Computed values

| Compound | Symmetry | Case | lab value | Theory | Remark | Result |
|---|---|---|---|---|---|---|
| Bi2 Sb1 Te3 | P3̄m1 | -1.6% biaxial strain in the (0001) plane | - | DFT-PBEsol | - | cell volume per atom 31.2 Å^3/atom |
| As1 In3 P2 | Imm2 | - | - | DFT-r2SCAN | - | formation energy per atom -0.37 eV atom⁻¹ |
| C1 Nb4 P3 | Pmmm | at 10 GPa | - | PW91 | - | calculated VBM–CBM gap 0.00 eV |
| Fe2 Mn1 Ni9 | P3̄m1 | +4.5% biaxial strain in the (0001) plane, other dimensions held | - | DFT-PBE | - | mean nearest-neighbour (NN) spacing 2.536 Å; shortest Fe–neighbor distance in the first coordination shell 2.536 Å; maximum first-shell bond length around iron 2.624 Å |
| α-TeO2 | P41212 | -2.4% uniaxial strain along [110] | TeO2 (P41212): highest zone-centre phonon 786 cm⁻¹ (at 85 K, by Raman scattering, on a single crystal) | DFT-PBEsol | without LO-TO splitting | highest optical phonon frequency at Γ 729 cm-1 |
| B13 Ge2 | R3̄m | - | - | DFT-PBE | - | density of states N(E) averaged over approximately E_F ± 0.4 eV 0.132 states/eV per atom; Voigt–Reuss–Hill shear modulus 105.5 GPa; aggregate Young's modulus Y (VRH) 256.6 GPa; C11 354.9 GPa; C12 116.9 GPa; C13 29.24 GPa |
| corundum-type indium oxide | - | - | formation enthalpy -925.92 kJ/mol (α, 298 K) | r²SCAN+D3(BJ) | doubtful: it includes the strain energy of another functional's geometry | formation energy per atom -1.89 eV atom⁻¹ |
| Se | P3121 | +1.5% biaxial strain in the (0001) plane | - | SCAN | - | electron band mass 0.14 m_0 |
| PtNiSi2 | Pmc21 | +2% biaxial strain in the (010) plane, other dimensions held | - | PET-OMat-S (machine-learned potential) | - | elastic strain energy 12.50 meV per atom; mean in-plane stress (negative in compression) 6.904 GPa |
| ordered In₁.₅Al₀.₅O₃ | R3 | -3.6% biaxial strain in the (0001) plane, other dimensions held | - | MACE-MPA-0 (machine-learned potential) | - | lowest zone-center optical phonon frequency (negative if imaginary) 137.4 cm-1 |
| cobalt dioxide | - | 2D slab, +0.8% uniaxial strain in its plane, at right angles to a shortest lattice vector | - | DFT-PBEsol | - | density of states N(E) averaged over approximately E_F ± 0.2 eV 0.714 states/eV per atom; spin polarization ratio near the Fermi energy -78.39 %; highest spin moment of any atom 0.762 μB; elastic strain energy 0.507 meV per atom; in-plane uniaxial stress (+ tensile, − compressive) 0.978 N/m |
| ordered Sc₀.₅In₀.₅N | C2/m | - | - | PET-MAD-S 1.6 (machine-learned potential) | - | cell volume per atom 11.9 Å^3/atom |
| K2Zn6O7 | P42/mnm | -1.6% biaxial strain in the (001) plane | - | DFT-PBEsol | doubtful | hole effective mass m_h* harmonically averaged over directions 1.124 m_0 |
| Al2 Ga1 In1 O6 | Cm | - | - | MACE-MPA-0 (machine-learned potential) | without LO-TO splitting | highest optical phonon frequency at Γ 744 cm-1 |
| Cd1 Pb3 Te4 | I4/mmm | - | - | DFT-r2SCAN | - | density of states N(E) averaged over approximately E_F ± 0.4 eV 0.199 states/eV per atom; relative energy vs. P4/mmm ordering -0.558 meV per atom |
| rutile tin dioxide | P4₂/mnm | -0.75% biaxial strain in the (110) plane | - | DFT (LDA) | - | lowest zone-center optical phonon frequency (negative if imaginary) -33.99 cm-1 |